Within vdW-DF-cx, Si replacing P in AuBa$_2$P (space group #160) (1 of 7 replaced) (remark: doubtful) is found to have a calculated largest E$_g$ near the Fermi energy of 0.335 eV.

In experiments on undoped GaN (zincblende, F-43m), the band gap is 3.3 eV (0 K). Bi replacing Ga in zinc-blende GaN (1 of 27 replaced) was studied in LDA, where its calculated largest E$_g$ near the Fermi energy equals 1.032 eV and its calculated occupied-unoccupied gap equals 0.305 eV.

B$_2$MnO$_6$Sr (space group #148) was studied in r2SCAN, where its calculated largest E$_g$ near the Fermi energy equals 2.494 eV and its calculated occupied-unoccupied gap equals 2.494 eV.

Within HSE06, Cu3NbS3Se (space group R3m) is found to have a calculated largest E$_g$ near the Fermi energy of 2.471 eV and a calculated occupied-unoccupied gap of 2.471 eV.

Within TPSS, a neutral Mg-on-Al antisite defect in Al$_3$CrMg$_2$S$_8$ (space group #166) (28-atom supercell) is found to have a calculated largest E$_g$ near the Fermi energy of 1.212 eV and a calculated occupied-unoccupied gap of 0.000 eV.

Br replacing Se (site 1 of 2) in BaLi$_2$SSe$_3$Si (space group #8) (1 of 12 replaced) was studied in HSE06, where its calculated largest E$_g$ near the Fermi energy equals 1.595 eV, its calculated occupied-unoccupied gap equals 1.180 eV, its total spin magnetic moment of the cell equals 1 μB and its maximum site-projected spin moment equals 0.263 μB.

Measurements on Cl2Ni (R-3m) find an ordered moment of 2.11 μB (for Ni). Measurements on Cl2Ni (phase not stated) find a band gap of 4.7 eV (charge-transfer gap). Within HSE06, Cl$_2$Ni (space group #186) is found to have a calculated largest E$_g$ near the Fermi energy of 4.123 eV, a calculated occupied-unoccupied gap of 4.123 eV and a maximum site-projected spin moment of 1.631 μB.

A neutral Sb-on-vanadium antisite defect in O$_5$SbV (space group #15) (28-atom supercell) was studied in HSE12, where its calculated largest E$_g$ near the Fermi energy equals 4.252 eV and its calculated occupied-unoccupied gap equals 4.252 eV.

Within HISS, CdPbS$_2$ (space group #1) is found to have a calculated largest E$_g$ near the Fermi energy of 1.958 eV and a calculated occupied-unoccupied gap of 1.958 eV.

Experimentally, GaS6Y3 (Cmc21) has a band gap of 2.88 eV (powder, optical absorption edge). GaS$_6$Y$_3$ (space group #36) was studied in LDA, where its calculated largest E$_g$ near the Fermi energy equals 1.927 eV and its calculated occupied-unoccupied gap equals 1.927 eV.

As$_6$Ga$_7$N (space group #119) was studied in HSE06, where its calculated largest E$_g$ near the Fermi energy equals 0.913 eV and its calculated occupied-unoccupied gap equals 0.913 eV.

P substituting for S in Pb2CdS2Se (space group I4/mmm) (5.56% P) was studied in HSE06, where its calculated largest E$_g$ near the Fermi energy equals 0.308 eV and its calculated occupied-unoccupied gap equals 0.000 eV.

Within r2SCAN0, F$_6$Fr$_2$NaTl (space group #225) is found to have a calculated largest E$_g$ near the Fermi energy of 6.656 eV and a calculated occupied-unoccupied gap of 6.656 eV.

A neutral missing Zn atom in Mg$_2$Sb$_2$Zn (space group #156) (45-atom supercell) was studied in HSE06, where its calculated largest E$_g$ near the Fermi energy equals 0.294 eV and its calculated occupied-unoccupied gap equals 0.000 eV.

Within HISS+SOC, K replacing Cs in Cl$_3$CsYb (space group #166) (1 of 7 replaced) is found to have a calculated largest E$_g$ near the Fermi energy of 2.978 eV and a calculated occupied-unoccupied gap of 2.978 eV.

As measured, undoped O4VY (I41/amd) has a band gap of 3.5 eV. A neutral missing O atom in scheelite-type O$_4$VY (24-atom supercell) was studied in HSE06 (remark: doubtful), where its calculated largest E$_g$ near the Fermi energy equals 1.991 eV.

Within rMS-RPBEl, Ge replacing B (site 1 of 2) in B$_4$GaP$_5$ (space group #44) (1 of 12 replaced) is found to have a calculated largest E$_g$ near the Fermi energy of 0.441 eV and a calculated occupied-unoccupied gap of 0.000 eV.

In the lab, undoped AgGaS2 (I-42d) shows a band gap of 2.67 eV. Pd replacing Ag in chalcopyrite AgGaS$_2$ (Pd doping level: 25%) was studied in HSE06, where its calculated largest E$_g$ near the Fermi energy equals 1.535 eV, its calculated occupied-unoccupied gap equals 1.535 eV, its total spin magnetic moment of the cell equals 1 μB and its maximum site-projected spin moment equals 0.669 μB.

Within HSE06, SrHOI (space group C2/m) is found to have a calculated largest E$_g$ near the Fermi energy of 4.868 eV and a calculated occupied-unoccupied gap of 4.868 eV.

A neutral missing La atom (site 1 of 4) in H-type La$_2$O$_7$Si$_2$ (44-atom supercell) was studied in r2SCAN, where its calculated largest E$_g$ near the Fermi energy equals 4.239 eV and its calculated occupied-unoccupied gap equals 0.000 eV.

Within DD-PBE0, a neutral missing O atom (5-fold site) in Ba$_4$LiO$_{12}$Ta$_3$ (space group #229) (40-atom supercell) (remark: doubtful: the moment doesn't fit the electron count, so bands are partly filled on this k-mesh) is found to have a calculated largest E$_g$ near the Fermi energy of 2.957 eV, a calculated occupied-unoccupied gap of 0.000 eV, a total spin magnetic moment of the cell of 1 μB and a maximum site-projected spin moment of 0.156 μB.

Within HSE06, AsGa$_3$P$_2$ (space group #6) is found to have a calculated largest E$_g$ near the Fermi energy of 2.128 eV and a calculated occupied-unoccupied gap of 2.128 eV.

Within HSE06, Mg replacing Na in ordered Cs$_{1.5}$Na$_{1.5}$As (space group #166) (1 of 12 replaced) is found to have a calculated largest E$_g$ near the Fermi energy of 0.546 eV and a calculated occupied-unoccupied gap of 0.000 eV.

Rb replacing K in Cl$_2$IK (space group #194) (1 of 8 replaced) was studied in DSH, where its calculated largest E$_g$ near the Fermi energy equals 5.137 eV and its calculated occupied-unoccupied gap equals 5.137 eV.